DFT results

Formula  Space group  System  expt.  Theory  Mean atomic volume [Å³ per atom]
monoclinic C4H4O2  P2_1  -  volume = 10.77 Å³/atom (262 K, diffraction)  r²SCAN+D3(BJ)-ATM  10
rhombohedral Ca6MoW3O18  R3  -  -  DFT (r2SCAN)  14
monoclinic GaIn4AsSb4  Cm  -  -  DFT-PBEsol  32
trigonal PbGe14Si  P3m1  at 2 GPa  -  GFN1-xTB (tight binding)  24
hexagonal Al4SiC4  P6_3mc  at 1.5 GPa  Al4SiC4 (P63mc) at ambient pressure: volume = 11.20 Å³/atom (298 K, diffraction)  r²SCAN-L  11
Nb5Ni2  I4/mmm  at 16 GPa  -  DFT-PBEsol  14
tetragonal Zr5WZn2  I4/mmm  -1% biaxial strain in the (110) plane  -  DFT (r2SCAN)  19
Nb2RuPt3Si4  P-4m2  at 15 GPa  -  MACE-MPA-0 (machine-learned potential)  15
trigonal ordered In0.5Al0.5As  P3m1  -  -  DFT (LDA)  25
monoclinic Ag2CaI4  C2/m  -  -  vdW-DF  40
hexagonal ordered Si0.5Sn0.5  P6_3mc  -  -  DFT (r2SCAN)  27
MnGaGe  P4/nmm  +3.6% biaxial strain in the (001) plane  -  DFT-PBEsol  15
orthorhombic Ta3NbW2Ag2  Pmm2  at 3 GPa  -  MACE-MPA-0 (machine-learned potential)  17
rhombohedral ZnAl4Sb4S  R3m  -  -  SevenNet-0 (machine-learned potential)  28
monoclinic Cu3AsTe4  Pm  -  -  PET-OMat-S (machine-learned potential)  27
ZrTi2Se6  P-31m  -  -  rev-vdW-DF2  23
rhombohedral Pb4MgSe4Te  R3m  -  -  DFT-PBEsol  28
tetragonal Ta2MoGa2  P4/mbm  -  -  DFT (r2SCAN)  16
orthorhombic Mg4Sn3S7  Imm2  -  -  r²SCAN+D3(BJ)-ATM  21
orthorhombic LaCoAlGa  Cmc2_1  -  -  DFT (r2SCAN)  19
SnSi7C3Ge5  R3m  -  -  r²SCAN+rVV10  18
monoclinic NbAu6Ag  C2/m  -  -  SevenNet-l3i5 (machine-learned potential)  18
hexagonal Bi2GeN  P6_3/mmc  -  -  OFR2  21
tetragonal FeCoAl2  P4/mmm  -  -  WC  11
monoclinic C5H5Br3GaN  P2_1/c  -  volume = 16.45 Å³/atom (123 K, diffraction)  HSE06+D3(BJ)  16
monoclinic Ca3Ga4Pb2  C2/m  -  -  DFT-PBEsol  24
rhombohedral Au3NiSn3  R-3  -  -  DFT-PBEsol  20
monoclinic Al3P2As  C2/m  C2/m order  -  DFT (r2SCAN)  17
monoclinic Ca4Pd3PtZn2  C2  -  -  SG4  21
Sr2MgSe3  P-3m1  -  -  hybrid DFT (HSE06)  27
orthorhombic CoNi7B4  Amm2  +2% uniaxial strain along [001]  -  DFT-PBEsol  9
monoclinic C7H4Cl2O  P2_1  at 2 GPa  C7H4Cl2O (P21) at ambient pressure: volume = 12.56 Å³/atom (120 K, diffraction)  r²SCAN+D3(BJ)  11